We ran r2SCAN on Nd2IrCu (space group No. 11) (remark: 4f moments left out) and found that its net spin moment is 0.0 Bohr magnetons per atom. We ran DD-RSH-CAM with spin-orbit coupling on α-Ga4GeO8 and found that its calculated VBM–CBM gap is 5.9 eV. Experiment gives LiErO2 (P21/c) a volume of 12.66 Å³/atom (diffraction). When β-LiErO2 is calculated with r2SCAN, the cell volume per atom is 12 Å3/atom. When Sr16V7MoO32 (space group C2/m) is calculated with HSEsol, the E_f is -3.0 eV/atom. When Nb5Mo (space group P4/mmm) is calculated with r2SCAN, the E_f is 0.0 eV/atom. We ran r2SCAN on Sr2Pt4Si2As (space group No. 119) and found that its E_f is -1.0 eV/atom. In the lab, Mg0.25Zn0.75O (alloy, P63mc) shows a band gap of 3.83 eV (film, optical absorption). When ordered Mg0.25Zn0.75O (space group No. 215) is calculated with HSE06, the calculated VBM–CBM gap is 3.1 eV. When CaNiSi2O6 (space group C2/c) is calculated with r2SCANh, the maximum local magnetic moment is 1.73 μB, the μ_0M_s is 0.00 T and the ferromagnetic stabilization energy relative to the lowest competing magnetic order is -2 meV per magnetic atom. When Ag4ZrIr3(SO4)8 (space group No. 2) is calculated with r2SCANh, the calculated VBM–CBM gap is 2.7 eV. When K2WO4 (space group No. 12) is calculated with r2SCAN+rVV10, the elongation of the equilibrium crystal habit is 1.06, the equilibrium crystal shape (ECS) flatness is 1.156, the area fraction of the dominant facet family in the Wulff shape is 27 %, the ⟨γ⟩_Wulff is 0.37 J m-2, the formation energy at a particle size of 5 nm is -2.335 eV/atom and the sphericity of the equilibrium crystal shape is 0.93. We ran r2SCAN on LiV72Ge23N24 (space group No. 42) and found that its crystallographic density D_x is 6.68 g cm⁻³, its signed distance to the hull of all other phases (positive above) is 27 meV per atom, its E_coh per atom is 5.31 eV/atom and its electronic density of states at the Fermi level N(E_F) is 0.61 per eV per atom. We ran PBEsol on CaMgSb (space group No. 129) and found that its shear modulus G is 20 GPa and its elastic modulus (E) is 51 GPa. We ran DD-RSH-CAM on C4H6O3 (space group No. 14) and found that its calculated VBM–CBM gap is 10.9 eV. We ran r2SCAN on the (011) facet of La2Pd4Ga3 (space group No. 64) and found that its work function φ is 3.5 eV. We ran HSE06 on chalcopyrite BeSnP2 and found that its calculated lowest direct bandgap is 1.76 eV. We ran r2SCAN+rVV10 on the (20-21) facet of TaReSi (space group No. 189) and found that its surface energy per unit area is 2.6 J m-2.